Calculated properties

PBEsol gives Li2CN2 (lithium cyanamide) (space group I4/mmm, tetragonal) (remark: without LO-TO splitting) a highest optical phonon frequency at Γ of 2043 cm-1. When it is measured, the highest zone-centre phonon is 2035 cm⁻¹ (powder, diffuse-reflectance FTIR).
PET-OMAD-S (machine-learned potential) predicts that the lanthanum silver antimonide LaAgSb2 (space group P4/nmm, tetragonal) (remark: without LO-TO splitting) has a highest optical phonon frequency at Γ of 151 cm-1. When it is measured, the highest zone-centre phonon is 151 cm⁻¹ (single crystal, 295 K, Raman).